Compound  Space group  Case  Functional  Remark  Result  experiment
hexagonal ScPo(11-20) surface  #194  4.0 Å film  LDA  -  surface formation energy 0.66 J m-2  -
Hf2InN  P63/mmc  Zr substituting for Hf, 1 in 16  r²SCAN+SOC  doubtful: it includes the strain energy of another functional's geometry  substitution energy E_sub -0.20 eV  -
fcc Ir(311) surface  #225  6.9 Å film  HSE  doubtful: it includes the strain energy of another functional's geometry  surface formation energy 3.25 J m-2  -
monoclinic Cr2Y2CSi2  #12  -  SevenNet-0 (machine-learned potential)  -  G_VRH 44.14 GPa; Hill-averaged Young's modulus 117.8 GPa; Poisson's ratio (Voigt–Reuss–Hill average) 0.335; longitudinal acoustic velocity (polycrystalline average) 5.950 km s⁻¹; aggregate shear-wave velocity V_S 2.964 km s⁻¹; elastic Debye temperature θ_D 388.7 K  -
tetragonal Ga4Ag5(110) surface  #139  14.0 Å film  MS1  doubtful: it includes the strain energy of another functional's geometry  surface formation energy 0.52 J m-2  -
Fr2ZnSe2  Ibam  neutral Fr interstitial, 30-atom cell, from the pure elements  r²SCAN  -  energy of formation 1.96 eV  -
tetragonal Cu2Au(001) surface  #141  17.2 Å film  r²SCAN  doubtful  density of electronic states g(E) within roughly 0.2 eV on either side of the Fermi level 0.347 states/eV per atom  -
tetragonal CdAs2  #98  -  HSEsol  -  calculated largest eigenvalue gap in the neighborhood of the Fermi level 0.857 eV; calculated E_LUMO − E_HOMO 0.857 eV  band gap = 1.0 eV (tetragonal)
hexagonal Rh6SrGe3Si  #187  neutral vacant Ge site, 33-atom cell  GGA-PBEsol  -  density of electronic states g(E) within roughly 0.4 eV on either side of the Fermi level 0.538 states/eV per atom  -
hexagonal SnCu2Sr  #194  -  rev-vdW-DF2  -  C33 69.16 GPa; C44 16.43 GPa; Poisson's ratio (Voigt–Reuss–Hill average) 0.307; longitudinal acoustic velocity (polycrystalline average) 3.649 km s⁻¹; aggregate shear-wave velocity V_S 1.927 km s⁻¹; elastic Debye temperature θ_D 224.9 K  -
In5As2Sb3  C2/m  (100) surface, 11.9 Å film  r²SCAN  doubtful: the cells may differ in a second way, such as a distortion that only some of them made, so their differences needn't come from the stated change  density of electronic states g(E) within roughly 0.2 eV on either side of the Fermi level 0.316 states/eV per atom  -
triclinic Zr3HfS4Se4  #1  neutral vacant Se site (site 4 of 4), 24-atom cell  vdW-DF  doubtful: the moment doesn't fit the electron count, so bands are partly filled on this k-mesh  total spin magnetic moment of the cell 1.648 μB; maximum spin magnetic moment on a single atom 0.457 μB  -
orthorhombic TaCuRb2Se4(010) surface  #70  13.8 Å film  HSE  -  surface formation energy 0.20 J m-2  -
Ta  Im-3m  (311) surface, 6.4 Å film  r²SCAN  -  calculated band-gap energy 0.00 eV  bulk Ta (Im-3m): band gap = 0 eV (a metal, no gap)
monoclinic RuLaSi2(010) surface  #11  4.1 Å film  GGA-PBEsol  -  surface formation energy 1.49 J m-2  -
trigonal Ir2LaMgGe2  #164  -  PET-MAD-S 1.6 (machine-learned potential)  without LO-TO splitting  highest Γ-point phonon frequency 318 cm^-1  -